First-principles data

| Crystal | Space group | Theory | Result | experiment |
|---|---|---|---|---|
| SnGeS$_{3}$ | P2$_{1}$/c | r2SCAN0 | calculated E$_{gap}$ 3.41 eV | band gap = 2.23 eV |
| NiYGe$_{3}$ | Cmmm | revTPSS | enthalpy of formation -0.68 eV/atom | - |